Simulation summary

Q: What does PBE give for IrFe2Ta3C (Fd-3m)?
A: The ΔHf is -0.43 eV per atom.

Task: estimate the PBE result for W5Ge3Si7 (Fmm2) (ε_[100] = -1%, uniaxial).
Answer: density of states within about 0.4 eV of the Fermi energy 0.179 states/eV per atom, elastic strain energy 1.939 meV/atom and longitudinal stress in uniaxial tension (+) or compression (−) -4.299 GPa

Task: estimate the PBEsol result for AlSc3N4 (P-6m2).
Answer: lowest zone-center optical phonon frequency (negative if imaginary) 189.8 cm^-1, average electronic part of the relative permittivity 7.200 and n∞ (orientational average) 2.683

Q: What does LDA give for stannite-type SnFeCu2Se4 (ε_biax = +1% in the (001) plane)?
A: The density of states within about 0.4 eV of the Fermi energy is 0.448 states/eV per atom and the maximum local spin moment is 2.883 μB.

Task: estimate the MACE-MPA-0 (machine-learned potential) result for Ir.
Answer: V/N 14.3 Å^3/atom
Experiment gives it a volume of 14.15 Å³/atom (diffraction).

Q: What does PBE+D3(BJ) give for jadeite (AlNaSi2O6) (C2/c)?
A: The theoretical band gap is 5.60 eV.

Q: What does r²SCAN give for SnTiSe4 (P2/m) (remark: doubtful: it includes the strain energy of another functional's geometry)?
A: The ΔHf is -0.79 eV per atom.

Q: What does HSE06@PBE give for ZrGeSi2O8 (C2/m) (under 2 GPa)?
A: The theoretical band gap is 5.18 eV.

Q: What does HSE03 give for a free-standing 2D crystal of VHfSe2Te2 (remark: doubtful: this k-mesh is coarse for a metal)?
A: The vacuum work function is 5.67 eV.

Task: estimate the PBEsol result for MnNi (P-6m2) (remark: doubtful).
Answer: V/N 10.3 Å^3/atom
Experimentally, MnNi (P4/mmm) has a volume of 11.89 Å³/atom (diffraction).

Task: estimate the LDA result for Hf2Ta3C5 (I4/mmm).
Answer: density of states within about 0.2 eV of the Fermi energy 0.290 states/eV per atom

Q: What does PBEsol give for Zr2ZnPbO6 (P4/mmm)?
A: The ΔHf is -2.23 eV per atom.